Calculated properties

At the PBEsol level, TiVGe2 [Pmmm] (at 4.5 GPa) shows a lattice constant a of 3.469 Å, a lattice constant b of 3.727 Å, a lattice constant c of 4.433 Å, a density of 7.072 g/cm³, a mean distance to the nearest neighbour of 2.546 Å and a shortest distance from Ge to its first shell of neighbours of 2.546 Å.
According to PBE+D3(BJ), VSnS3Se [P3m1] has a lattice constant a of 3.502 Å, a lattice constant c of 11.68 Å, a density of 4.617 g/cm³, a mean distance to the nearest neighbour of 2.488 Å, a shortest distance from Se to its first shell of neighbours of 2.548 Å and a longest distance from Se to its first shell of neighbours of 2.548 Å.
According to PBE+U, Mn3Bi4O6F6 [I-43m] has a lattice constant a of 8.646 Å.
At the PBEsol level, CuSbS2 (copper antimony disulfide) [Pnma] shows a lattice constant a of 6.011 Å, a lattice constant b of 3.765 Å, a lattice constant c of 14.14 Å, a density of 5.177 g/cm³, a mean distance to the nearest neighbour of 2.321 Å and a shortest distance from S to its first shell of neighbours of 2.258 Å. Experimentally, it has a = 6.021, b = 3.802, c = 14.501 Å (orthorhombic chalcostibite, powder XRD, on the paper's own axes) and a density of 4.959 g/cm³ (chalcostibite, natural mineral, specific gravity).
At the PBEsol level, Ti3Co3Ge2Si [P-6] shows a lattice constant a of 6.032 Å, a lattice constant c of 3.726 Å, a density of 6.985 g/cm³ and a mean distance to the nearest neighbour of 2.396 Å.
According to PBEsol, rutile manganese dioxide (-0.5% biaxial strain parallel to (001)) has a lattice constant a of 4.354 Å, a lattice constant c of 2.842 Å, a density of 5.359 g/cm³, a mean distance to the nearest neighbour of 1.866 Å, a shortest distance from Mn to its first shell of neighbours of 1.866 Å and a longest distance from Mn to its first shell of neighbours of 1.869 Å. Experimentally, unstrained MnO2 (pyrolusite (β, rutile type), P42/mnm) has a = 4.4 Å (approximate, rounded value). Experimentally, unstrained MnO2 (pyrolusite, P42/mnm) has a density of 5.06 g/cm³ (from specific gravity).
At the PBE+D3(BJ) level, TaMoS4 [P-6m2] (+3% biaxial strain parallel to (0001)) shows a lattice constant a of 3.324 Å, a lattice constant c of 11.91 Å, a density of 5.902 g/cm³, a mean distance to the nearest neighbour of 2.457 Å, a shortest distance from Ta to its first shell of neighbours of 2.472 Å and a longest distance from Ta to its first shell of neighbours of 2.472 Å.
At the PBE level, TaW3O8 [Pmmm] (-1.5% biaxial strain parallel to (100)) shows a lattice constant a of 2.782 Å, a lattice constant b of 6.954 Å, a lattice constant c of 6.971 Å, a density of 10.59 g/cm³, a mean distance to the nearest neighbour of 1.977 Å and a shortest distance from W to its first shell of neighbours of 1.965 Å.